DFT results

* In<sub>3</sub>Ga<sub>2</sub>AlP<sub>6</sub> [P-4m2]: r2SCAN meta-GGA density 4.206 g/cm³, mean distance to the nearest neighbour 2.426 Å, lattice constant a 4.009 Å, lattice constant c 17.12 Å, mean distance from the P site to its 4 nearest neighbours 2.462 Å
* Ag<sub>2</sub>GeMoN<sub>4</sub> [I-4]: DFT-LDA mean electron effective mass 0.84 electron masses
* Mg2PbSiP4 [I-4]: MACE-MPA-0 (machine-learned potential) shear modulus (Hill average) 19.81 GPa, Young's modulus (Hill average) 53.80 GPa, elastic constant C11 83.67 GPa, elastic constant C12 54.53 GPa, elastic constant C13 53.49 GPa, elastic constant C33 78.80 GPa
* WPt<sub>2</sub>Cu [P4/mmm]: rev-vdW-DF2 volume 14.5 Å³ per atom
* ordered InP<sub>0.25</sub>As<sub>0.75</sub> [Pm]: HSE06 hybrid DFT theoretical smallest direct gap 0.648 eV
* CaGeO3 [Cmcm]: r2SCAN meta-GGA (remark: without LO-TO splitting) highest zone-center phonon frequency 734 cm⁻¹
* hexagonal La<sub>2</sub>O<sub>3</sub> [P-3m1], +0.75% [1-100] uniaxial strain: DFT-LDA volume 15.6 Å³ per atom [measured: unstrained La2O3 (Ia-3): volume 18.62 Å³/atom (diffraction)]
* NaMg2AlSe4 [I-42m]: r2SCAN meta-GGA density 3.275 g/cm³, mean distance to the nearest neighbour 2.490 Å, lattice constant a 6.245 Å, lattice constant c 10.78 Å, mean distance from the Se site to its 4 nearest neighbours 2.594 Å
* Sr<sub>2</sub>AgP [R-3m]: r2SCAN meta-GGA mean electron effective mass 0.28 electron masses
* ferroelectric LiTaO3 [R3c], at 15 GPa: r2SCAN meta-GGA volume 9.6 Å³ per atom [measured: LiTaO3 (R3c) at ambient pressure: volume 10.56 Å³/atom (diffraction)]
* Pb<sub>3</sub>Hg<sub>2</sub>SSe<sub>4</sub> [R3m]: BEEF-vdW volume 36.5 Å³ per atom
* GdSeF [P4/nmm]: r2SCAN meta-GGA formation energy -3.16 eV per atom
* rocksalt BaSe: DFT-LDA volume 34.3 Å³ per atom [measured: volume 35.94 Å³/atom (diffraction)]
* Al<sub>3</sub>P<sub>2</sub>As [Pmn2<sub>1</sub>]: PET-OMAD-S (machine-learned potential) volume 21.2 Å³ per atom
* Cd<sub>3</sub>Se<sub>2</sub>Te [P3m1], (0001) plane strained biaxially by -1.5%: GGA-PBEsol lowest optical phonon at the zone centre (negative if imaginary) 18.22 cm⁻¹
* GaAlN2 [Pmmn], +4.5% shear strain between [010] and [001]: r2SCAN meta-GGA energy relative to the unstrained cell 15.51 meV/atom, shear stress 12.49 GPa
* Ti3Co2Ga [P4/mmm]: HSE06 hybrid DFT volume 13.7 Å³ per atom
* In<sub>3</sub>Ga<sub>2</sub>Bi<sub>2</sub> [C2/m]: r2SCAN meta-GGA (remark: doubtful: it relaxed to a cell whose proportions differ from the given one's by over 8%) lowest optical phonon at the zone centre (negative if imaginary) 17.77 cm⁻¹
* NiAg<sub>3</sub> [Pmmm]: r2SCAN meta-GGA lowest optical phonon at the zone centre (negative if imaginary) 92.02 cm⁻¹
* Ti<sub>4</sub>HfC<sub>4</sub> [I4/m]: GGA-PBEsol bulk modulus 217 GPa
* Mg<sub>2</sub>ZnO<sub>3</sub> [Immm]: HSE06 hybrid DFT volume 10.6 Å³ per atom
* FeCN<sub>2</sub> [P-6m2]: r2SCAN meta-GGA largest spin moment on one atom 3.503 μB
* chalcopyrite LiInTe2 [I-42d], +0.8% biaxial strain in the (110) plane: r2SCAN meta-GGA theoretical band gap 1.89 eV [measured: unstrained LiInTe2 (tetragonal, I-42d): band gap 1.5 eV (direct)]
* Na<sub>2</sub>CuAsS<sub>4</sub> [I-42m], using the Na<sub>2</sub>CuSbS<sub>4</sub> cell parameters: HSEsol theoretical band gap 1.95 eV
* Ir2Rh [Immm]: r2SCAN meta-GGA (remark: without LO-TO splitting) highest zone-center phonon frequency 189 cm⁻¹
* ZnTeO<sub>4</sub> [P2/c], using the ZnWO<sub>4</sub> cell parameters: HSE06 hybrid DFT theoretical smallest direct gap 3.129 eV
* YScLu<sub>4</sub>Ta<sub>2</sub>O<sub>14</sub> [C2/m]: GGA-PBEsol transverse speed of sound in a polycrystal 3.288 km/s, elastic Debye temperature 471.1 K
* HfTa<sub>2</sub>C<sub>3</sub> [Immm]: TM volume 11.4 Å³ per atom
* Y3NiAl5 [P-62m]: r2SCAN meta-GGA volume 20.0 Å³ per atom
* Cu<sub>2</sub>SnTe<sub>3</sub> [Imm2], at 1.5 GPa: PET-OMat-S (machine-learned potential) (remark: without LO-TO splitting) highest zone-center phonon frequency 181 cm⁻¹
* Zr<sub>3</sub>C<sub>2</sub>N [P-3m1]: GGA-PBEsol formation energy -1.31 eV per atom
* NbRu<sub>3</sub>Si<sub>2</sub> [P4/mmm]: HSEsol density of states within about 0.2 eV of the Fermi level 0.413 states/eV per atom